Y2Fe14B (P42/mnm): calculated and measured properties

### Lattice constant a
| source | value | notes |
|---|---|---|
| GGA-PBEsol | 8.488 Å | calculated |
| r²SCAN | 8.73 Å | calculated |
| HSEsol | 8.747 Å | calculated |
| revPBE | 8.785 Å | calculated |
| r2SCAN+D4 | 8.709 Å | calculated |
| LDA | 8.248 Å | calculated |
| BLYP | 8.828 Å | calculated |
| r2SCAN0 | 8.866 Å | calculated |
| r2SCAN+D3 | 8.696 Å | calculated |
| GGA-PBE | 8.713 Å | calculated |
| PBE0 | 8.849 Å | calculated |
| HSE06+D3 | 8.75 Å | calculated |
| HSE06 | 8.865 Å | calculated |
| r2SCAN+rVV10 | 8.701 Å | calculated |
| measured | 8.76 Å | - |
| measured | 8.761 Å | 300 K |
| measured | 8.77 Å | tetragonal R2Fe14B |
| measured | 8.732 Å | tetragonal, single crystal |

### Debye temperature
| source | value | notes |
|---|---|---|
| r2SCAN+D4 | 473 K | calculated |
| GGA-PBE | 446 K | calculated |
| RPBE | 441 K | calculated |
| BLYP | 403 K | calculated |
| LDA | 527 K | calculated |
| revPBE+D3 | 462 K | calculated |
| PBE+D3 | 445 K | calculated |
| r²SCAN | 468 K | calculated |
| GGA-PBEsol | 444 K | calculated |
| r2SCAN+rVV10 | 476 K | calculated |
| r2SCAN+D3 | 476 K | calculated |
| revPBE | 441 K | calculated |
| measured | 429 K | 298 K |

### Volume
| source | value | notes |
|---|---|---|
| HSE06 | 14.13 Å³/atom | calculated |
| LDA | 11.46 Å³/atom | calculated |
| revPBE+D3 | 12.87 Å³/atom | calculated |
| PBE0 | 14.07 Å³/atom | calculated |
| r2SCAN+D3 | 13.27 Å³/atom | calculated |
| MS2 | 13.01 Å³/atom | calculated |
| GGA-PBE | 13.3 Å³/atom | calculated |
| HSEsol | 13.61 Å³/atom | calculated |
| GGA-PBEsol | 12.4 Å³/atom | calculated |
| HSE06+D3 | 13.59 Å³/atom | calculated |
| RPBE | 13.76 Å³/atom | calculated |
| r2SCAN0 | 14.15 Å³/atom | calculated |
| revPBE | 13.63 Å³/atom | calculated |
| r²SCAN | 13.44 Å³/atom | calculated |
| measured | 13.54 Å³/atom | diffraction |

### Net moment
| source | value | notes |
|---|---|---|
| PBE0 | 2.118 μB/atom | calculated |
| GGA-PBE | 1.801 μB/atom | calculated |
| MS2 | 1.862 μB/atom | calculated |
| revPBE | 1.844 μB/atom | calculated |
| PBE+D3 | 1.741 μB/atom | calculated |
| BLYP | 1.816 μB/atom | calculated |
| r2SCAN+D3 | 1.936 μB/atom | calculated |
| GGA-PBEsol | 1.501 μB/atom | calculated |
| r²SCAN | 1.946 μB/atom | calculated |
| HSE06 | 2.135 μB/atom | calculated |
| r2SCAN+D4 | 1.939 μB/atom | calculated |
| r2SCAN+rVV10 | 1.938 μB/atom | calculated |
| revPBE+D3 | 1.768 μB/atom | calculated |
| B3LYP | 2.103 μB/atom | calculated |
| measured | 1.74 μB | saturation moment per atom, magnetisation measurement |
| measured | 1.79 μB | saturation moment per atom |
| measured | 1.85 μB | saturation moment per atom, tetragonal, 4.2 K |
| measured | 1.8 μB | saturation moment per atom |

### Lattice constant c
| source | value | notes |
|---|---|---|
| PBE0 | 12.21 Å | calculated |
| r²SCAN | 11.99 Å | calculated |
| HSE06 | 12.22 Å | calculated |
| HSEsol | 12.09 Å | calculated |
| r2SCAN+D3 | 11.93 Å | calculated |
| HSE06+D3 | 12.07 Å | calculated |
| LDA | 11.45 Å | calculated |
| r2SCAN+rVV10 | 11.94 Å | calculated |
| GGA-PBE | 11.91 Å | calculated |
| PBE+D3 | 11.78 Å | calculated |
| revPBE+D3 | 11.76 Å | calculated |
| BLYP | 12.04 Å | calculated |
| GGA-PBEsol | 11.7 Å | calculated |
| RPBE | 12.04 Å | calculated |
| measured | 12.03 Å | - |
| measured | 12.032 Å | 300 K |

### Density
| source | value | notes |
|---|---|---|
| r²SCAN | 7.06 g/cm³ | calculated |
| measured | 6.98 g/cm³ | tetragonal |
| measured | 7.07 g/cm³ | tetragonal, single crystal |
| measured | 7 g/cm³ | X-ray density |